Calculated properties

Cs2MgBr4 in Pnma, no. 62 / DFT-r2SCAN / ρ_calc 3.60 g/cm^3 / signed distance to the hull of all other phases (positive above) 6 meV per atom / atomization energy per atom 3.13 eV per atom
PbBiO2I in Imma, no. 74 / DFT-HSE06 / average volume per atom 33.5 Å³ per atom
NbC in P63/mmc, no. 194 / DFT-r2SCAN / average volume per atom 11.9 Å³ per atom [experiment: NbC (Fm-3m): volume 11.16 Å³/atom (diffraction)]
Sr2Ru2Rh3B4 in Fmmm, no. 69 / linear response in r2SCAN / electron-phonon coupling constant λ (r2SCAN) 0.55
PbSc2Se4 in Cmcm / a learned potential, harmonic, on a structure that the potential relaxed and DFT didn't / frequency of the softest zone-centre optic mode with a machine-learning interatomic potential (negative when imaginary) -34 cm^-1 / MLIP highest zone-center phonon frequency without the non-analytical correction 293 cm^-1 / lowest phonon frequency at cell-doubling wavevectors from a machine-learning potential (negative if imaginary) -30 cm^-1 / MLIP minimum phonon frequency ω_min (negative if imaginary, otherwise 0) -34 cm^-1 / MLIP maximum phonon frequency 310 cm^-1
Y6NiI10 in P-1, no. 2 / r2SCAN+rVV10, averaged at 300 K / direction-averaged hole mass 1.89 m_e
RbLiMo3O10 in Pmma, no. 51 / DFT-r2SCAN / formation enthalpy -2.18 eV per atom
PdPtTe3 in R-3m, no. 166 / DFT-r2SCAN / square root of the Fermi-surface average of v_F² 7.12 10⁵ m/s / average in-plane plasma frequency (r2SCAN) 4.62 eV
HfAs2Se2 in R-3m, no. 166 / r2SCAN+D4 / ρ_calc 6.48 g/cm^3 / signed distance to the hull of all other phases (positive above) 10 meV per atom / N(E_F) 0.15 per eV per atom
LiSr2CuAs2 in P-6m2, no. 187 / r2SCAN+rVV10 / ρ_calc 4.85 g/cm^3 / signed distance to the hull of all other phases (positive above) 16 meV per atom / atomization energy per atom 3.69 eV per atom
AsSI in P21/c, no. 14 / r2SCAN+D4 / inter-chain binding energy per unit length 187 meV/Å
Zr4CN3 in R-3m, no. 166 / DFT-r2SCAN / formation enthalpy -1.73 eV per atom
AlSiCN in P3m1, no. 156 / r2SCAN+rVV10 / lowest zone-centre optical mode frequency 257 cm^-1 / highest zone-centre vibrational frequency including the LO shift 984 cm^-1
NaAlSiS4 in I-4, no. 82 / DFT-PBEsol / ρ_calc 2.22 g/cm^3
Rb2Ca2W3O12 in P213, no. 198 / DFT-r2SCAN / total magnetic moment per atom 0.00 μB/atom
ScTiCuBe3 in R3m / DFT-r2SCAN / ρ_calc 4.08 g/cm^3 / signed distance to the hull of all other phases (positive above) 113 meV per atom / atomization energy per atom 4.14 eV per atom / N(E_F) 0.74 per eV per atom